* monoclinic PbBeSiO4 (Cm): r²SCAN volume per atom 12.7 Å3/atom
* tetragonal cesium germanium bromide (P4mm): r²SCAN+rVV10 volume per atom 33.7 Å3/atom
* orthorhombic ArTiH2Se4 (Pmn21): r²SCAN+D4 volume per atom 22.3 Å3/atom
* orthorhombic SrAg (Cmcm), spin polarisation off: r²SCAN volume per atom 31.6 Å3/atom; vs experimental value: SrAg (Pnma): volume = 31.64 Å³/atom (diffraction)
* LaBr (R-3m): r²SCAN+rVV10 volume per atom 35.9 Å3/atom
* tetragonal SrRh2BP (P4/nmm): r²SCAN volume per atom 17.1 Å3/atom
* hexagonal NaSc4Se5 (P63/mmc): r²SCAN+rVV10 volume per atom 21.1 Å3/atom
* orthorhombic Cs2AgAlAs2 (Ibam): r²SCAN volume per atom 29.6 Å3/atom